When YInGa₄N₆ (space group Cm) (biaxially strained by +2.4% in the (010) plane) is calculated with GFN1-xTB (tight binding), the mean atomic volume is 13.0 A^3/atom.
We ran LDA on CrSe₂ (space group P6₃/mmc) (biaxially strained by -2% in the (0001) plane) and found that its mean atomic volume is 17.4 A^3/atom.
We ran PET-OMAD-S (machine-learned potential) on ordered Sn₀.₅Ge₀.₅ (space group P6₃mc) and found that its mean atomic volume is 28.5 A^3/atom.
As measured, CdS (F-43m) has a volume of 24.81 Å³/atom (diffraction). We ran SevenNet-0+D3(BJ) (machine-learned potential) on zincblende CdS (space group F4̄3m) and found that its mean atomic volume is 25.3 A^3/atom.